Compound	Symmetry	System	Method	Remark	Result	lab value
SrIn$_{2}$P$_{2}$	R$\bar{3}$m, no. 166	-	r2SCAN+SOC	-	volume per atom 26.4 Å³ per atom	SrIn2P2 (P63/mmc): volume = 25.86 Å³/atom (90 K, diffraction)
YGa$_{3}$N$_{4}$	Pmm2, no. 25	-	r²SCAN	-	volume per atom 12.8 Å³ per atom	-
YWO$_{4}$	Cmmm, no. 65	-2% biaxial strain in the (001) plane	r²SCAN	without LO-TO splitting	highest Γ-point phonon frequency 851 1/cm	-
Pb$_{3}$Hg$_{2}$Se$_{3}$Te$_{2}$	Cm, no. 8	-	r²SCAN	-	G$_{H}$ 14.56 GPa; Hill-averaged Young's modulus 37.25 GPa; Poisson's ratio (Hill) 0.279; isotropic aggregate V$_{P}$ 2.415 km s⁻¹; transverse wave speed c$_{T}$ in a polycrystalline solid 1.337 km s⁻¹; Θ$_{D}$ (elastic) 141.3 K	-
Rb$_{3}$La$_{3}$S$_{3}$Te$_{2}$Se	Cm, no. 8	-	BEEF-vdW	-	E$_{f}$ -1.80 eV atom⁻¹	-
K$_{2}$CdGeCl$_{6}$	R3, no. 146	-	r2SCAN+SOC	-	effective mass of electrons 0.42 m₀	-
CClN	Pmmn	at 6 GPa	G0W0+BSE	-	lowest direct exciton binding energy 2.426 eV; optical gap (lowest bright exciton) 7.045 eV; refractive index at 589 nm including excitonic effects 1.810	-
Li$_{2}$MgPbSe$_{4}$	I$\bar{4}$, no. 82	-	r2SCAN+rVV10	-	hole effective mass (harmonic mean over directions) 0.569 m₀	-